Simulation summary

We ran PET-MAD-S 1.6 (machine-learned potential) on Hg1 Mg1 Se2 in P3m1, no. 156 and found that its cell volume per atom is 28.1 Å³/atom.
When Al2 Cu1 in P-3m1, no. 164 (on the lattice of NiAl2) is calculated with PBEsol (remark: doubtful), the Fermi velocity averaged over the Fermi surface is 9.235 10⁵ m/s.
We ran PET-OMat-S (machine-learned potential) on Ag1 Sn3 in I4/mmm, no. 139 and found that its cell volume per atom is 25.3 Å³/atom.
We ran PET-OMAD-S (machine-learned potential) on BaPb3F8 in Pm-3m and found that its transverse elastic wave velocity in the polycrystal is 1.659 km s⁻¹ and its elastic-constant Debye temperature TD is 214.0 K.
We ran revPBE on Al3NP2 in Imm2 (on the lattice of Ga3NP2) and found that its computed minimum direct band gap is 0.488 eV.
Measurements on Nb1 O1 (ordered defect NaCl, Pm-3m) at ambient pressure find a Debye temperature of 657 K (calorimetric, extrapolated to 0 K). When Nb1 O1 in Pm-3m, no. 221 (at 6 GPa) is calculated with PBEsol, the polycrystalline Poisson's ratio ν (Hill average) is 0.262, the polycrystalline longitudinal sound velocity is 8.228 km s⁻¹, the transverse elastic wave velocity in the polycrystal is 4.672 km s⁻¹ and the elastic-constant Debye temperature TD is 675.8 K.
We ran PET-MAD-S 1.6 (machine-learned potential) on Cd1 Hg1 S2 in P-4m2, no. 115 (remark: without LO-TO splitting) and found that its highest Γ-point phonon frequency is 273 cm⁻¹.
In experiments on CaWO4 (I41/a), the highest zone-centre phonon is 910 cm⁻¹ (spontaneous Raman). When CaWO4 in I41/amd is calculated with PET-OMAD-S (machine-learned potential) (remark: without LO-TO splitting), the highest Γ-point phonon frequency is 956 cm⁻¹.